Within DFT-LDA, MgTiN2 in R-3m (at 4.5 GPa) is found to have an average volume per atom of 9.3 Å³ per atom.
Ga2C in P-3m1 was studied in GGA-PBEsol, where its formation energy per atom equals 0.54 eV/atom.
Pd2CuSn4 in R-3m was studied in rMS-RPBEl, where its DOS near EF (about ±0.2 eV) equals 0.361 states/eV per atom.
Within r2SCAN+D4, MgCd3F8 in Immm is found to have an average volume per atom of 14.0 Å³ per atom.
Y3AlO in Pm-3m was studied in WC, where its Poisson's ratio from the Hill-averaged bulk and shear moduli equals 0.249, its isotropic aggregate VP equals 5.647 km s⁻¹, its transverse acoustic velocity vT in polycrystalline form equals 3.262 km s⁻¹ and its θD^el equals 393.2 K.
Co2Zn2Si in No. 164 (using the Co2Al2Si cell parameters) was studied in r²SCAN, where its electron-phonon resistivity at 300 K equals 15.3 micro-ohm cm.
2H-tantalum diselenide in No. 194 (uniaxial strain ∥ [1-100]: -0.8%) was studied in rVV10 (remark: without LO-TO splitting), where its ω_max(Γ) equals 251 cm^-1.
niobia in No. 12 (uniaxial strain ∥ [100]: -0.8%) was studied in SOGGA11 (remark: doubtful: it relaxed to a cell whose proportions differ from the given one's by over 8%), where its average volume per atom equals 18.3 Å³ per atom. As measured, unstrained Nb2O5 (C2/m) has a volume of 14.64 Å³/atom (diffraction).
SiH3I in No. 31 (under 1.5 GPa) was studied in HSE06+D3 (remark: without LO-TO splitting), where its ω_max(Γ) equals 2280 cm^-1.
CsAlTe2 in No. 5 (using the CsGaTe2 cell parameters) was studied in GGA-PBEsol, where its average nearest-neighbor distance equals 2.910 angstrom and its ⟨dNN⟩ (Al site, 4-fold coordination) equals 2.631 angstrom.
TiHfIr2 in No. 123 was studied in GGA-PBEsol, where its formation energy per atom equals -0.87 eV/atom.
manganese tetrathiomolybdate in No. 10 was studied in r2SCAN+rVV10, where its average volume per atom equals 19.1 Å³ per atom.
Within r²SCAN, MgHg2Te3 in No. 44 (under 4 GPa) (remark: without LO-TO splitting) is found to have an ω_max(Γ) of 287 cm^-1.
SrRu2GeAs in No. 107 was studied in PBEsol+DMFT, where its largest lasting magnetic moment of any d shell in the paramagnetic regime equals 0.095 μB, its instantaneous d-shell moment (maximum over sites) equals 1.438 μB and its m*/m_band equals 1.130.
Within r²SCAN, Au2HgCl3I in P1 (remark: without LO-TO splitting) is found to have an ω_max(Γ) of 323 cm^-1.
Within r²SCAN, alpha-Ti in P63/mmc (-1% uniaxial strain along [11-20]) is found to have a c-axis length of 4.646 angstrom, a density ρ of 4.613 g/cm3, an average nearest-neighbor distance of 2.865 angstrom, a shortest Ti–X distance (X in the first shell) of 2.865 angstrom, a d_max from Ti to its first coordination shell of 2.937 angstrom and an average transverse strain of 0.304 %. Experiment gives unstrained Ti (hcp (A3), P63/mmc) a = 2.95, c = 4.7 Å. Experiment gives unstrained Ti (α, hexagonal close-packed, P63/mmc) a density of 4.51 g/cm³ (298 K).
MgZnTiSnO6 in No. 146 was studied in rigid-ion Morse (force field), where its isotropic shear modulus μ (Hill approximation) equals 68.45 GPa, its Young's modulus (Voigt–Reuss–Hill average) equals 178.7 GPa, its c11 equals 306.3 GPa, its c12 equals 120.6 GPa, its c13 equals 76.75 GPa and its c33 equals 238.8 GPa.
Within HSE, RuPtO4 in No. 65 (biaxial ε∥ = +2.4%, (001) plane) is found to have an average volume per atom of 10.8 Å³ per atom.
BiAlS3 in No. 11 was studied in GGA-PBEsol, where its transverse acoustic velocity vT in polycrystalline form equals 2.127 km s⁻¹ and its θD^el equals 248.4 K.
Within PET-OMAD-S+D3(BJ) (machine-learned potential), KNa2InCl6 in No. 148 is found to have an average volume per atom of 26.5 Å³ per atom.
Within GGA-PBEsol, SrMg2F6 in No. 162 (remark: doubtful) is found to have a harmonic average of the effective mass of holes over crystal directions of 5.601 m0.
Within GGA-PBEsol, Zr2CO in R-3m is found to have an incompressibility of 216 GPa.
Within r²SCAN, Cd2HgSeTe2 in Cm is found to have a lowest optical phonon frequency at Γ (imaginary shown as negative) of 25.74 cm^-1.
Within MACE-MPA-0 (machine-learned potential), zinc-blende copper(II) oxide (uniaxial strain ∥ [110]: +2.4%) is found to have an average volume per atom of 11.6 Å³ per atom. As measured, unstrained CuO (C2/c) has a volume of 10.11 Å³/atom (diffraction).